Calculated properties

BrPZn2 [R3m] by PET-OMAD-S+D3(BJ) (machine-learned potential) → compression modulus 44 GPa
BiSbSe2Te [R3m] by PBE+D3(BJ) → compression modulus 40 GPa [observed: BiSbSe2Te (alloy, R-3m): bulk modulus 46.5 GPa (high-pressure X-ray diffraction)]